crystal & symmetry & case & functional & remark & result & experimental value \\
\hline
Cu1 In1 Ni1 Ti1 & F-43m & - & r2SCAN & - & volume 14.4 Å³/atom & - \\
ZrTa2ReOs2 & P-3m1 & - & r2SCAN & - & net moment 0.00 μB/atom & - \\
C1 Cu1 Nb2 & P6$_{3}$/mmc & - & r2SCAN & - & energy of formation -0.24 eV/atom & - \\
Ba4 Cr1 Se5 & P4/nmm & - & r²SCAN+rVV10 & the magnetic order is undecided & net moment 0.40 μB/atom & - \\
Bi2Ge3Te6 & R-3m & - & HSE06 & - & calculated band gap 0.93 eV & band gap = 0.24 eV (0 K) \\
Fr2 Ge1 H6 & R3m & - & HSE06 & - & calculated least direct gap 3.58 eV & - \\
AgBaGdTe3 & Cmcm & - & PBE & - & net moment 0.00 μB/atom & - \\
Ba2CuO2Cl2 & P21/m & - & r²SCAN+rVV10 & - & net moment 0.00 μB/atom & - \\
F4 K1 Sn1 & P4/mmm & - & PBE & - & energy of formation -2.42 eV/atom & - \\
B2 K1 O6 P1 & P2$_{1}$ & - & r2SCAN & - & energy of formation -2.51 eV/atom & - \\
β-titanium tribromide & P6$_{3}$/mcm & - & r²SCAN+U+rVV10 & - & calculated band gap 1.54 eV & - \\
Ag1 Au1 S1 & Cmme & - & r2SCAN & - & net moment 0.00 μB/atom & - \\
Ca1 Pt2 Si1 & R-3m & - & r2SCAN & - & density 9.67 g/cm³; cohesive energy 5.41 eV/atom; states at Fermi level 0.47 per eV per atom & - \\
rubidium selenide (Rb$_{2}$Se) & P-62m & gap: HSE06, wavelength: 589, thickness: 500 & r²SCAN+rVV10 with independent particles and HSE06's gap, at long wavelengths & - & long-wave refractive index by independent particles 1.91; long-wave birefringence by independent particles 0.021 & - \\
Rb2HfO2F2 & I4/mmm & - & HSE06 & - & volume 17.6 Å³/atom & - \\
Sr2Cu2O5 & Cmcm & - & r2SCAN & - & volume 12.7 Å³/atom & - \\
MoOs2Ir & Cmcm & - & r2SCAN & - & density 19.33 g/cm³; energy above competing phases -26 meV/atom; cohesive energy 7.46 eV/atom; states at Fermi level 0.43 per eV per atom & - \\
Mg2TiO4 & P4122 & - & PBE0 & - & calculated band gap 6.08 eV & - \\
iron vanadate (FeVO$_{4}$) & C2 & - & r²SCAN+U & - & volume 11.4 Å³/atom & FeVO4 (Cmcm): volume = 11.86 Å³/atom (diffraction) \\
Al2 B4 Ti5 & Immm & - & r2SCAN & - & bulk modulus 171 GPa & - \\
Cd1 Cs1 Se3 Tb1 & Cmcm & - & HSE06 & 4f levels left out & calculated band gap 3.09 eV & band gap = 2.67 eV (single crystal, (010) face) \\
Ca2Bi & I4/mmm & - & r2SCAN & - & density 4.84 g/cm³; energy above competing phases -6 meV/atom; cohesive energy 3.08 eV/atom & - \\
Fe4 Rh3 Ru1 & Im-3m & - & r2SCAN & - & net moment 2.28 μB/atom & - \\
Ba2 Ce1 O6 Ta1 & C2/m & - & r2SCAN & - & net moment 0.10 μB/atom & - \\
Cu2 S7 W1 & P2$_{1}$ & - & r²SCAN+rVV10 & - & energy of formation -0.35 eV/atom & - \\
H6 Li1 Mn1 Ti1 & F-43m & - & r2SCAN & - & density 3.43 g/cm³; energy above competing phases -9 meV/atom; cohesive energy 2.93 eV/atom & - \\
P4 Ru1 V1 W2 & Pc & treated as non-magnetic & r2SCAN & - & energy of formation -0.55 eV/atom & - \\
Al1 Mo1 Ti2 & I4/mmm & - & r2SCAN & - & density 5.72 g/cm³; energy above competing phases 7 meV/atom; cohesive energy 4.99 eV/atom; states at Fermi level 0.71 per eV per atom & - \\
C1 Ca5 La2 & R-3m & - & PBE & - & density 2.80 g/cm³; energy above competing phases 16 meV/atom; cohesive energy 3.26 eV/atom; states at Fermi level 1.23 per eV per atom & - \\
Li3Ni4PtGa2 & R-3m & - & r2SCAN & - & shear modulus 59 GPa; Young's modulus 154 GPa & - \\
Au3 Cs3 Sb2 & Cccm & - & r2SCAN & - & net moment 0.00 μB/atom & - \\
Be2 Mn1 & Fd-3m & - & r2SCAN & - & energy of formation -0.24 eV/atom & - \\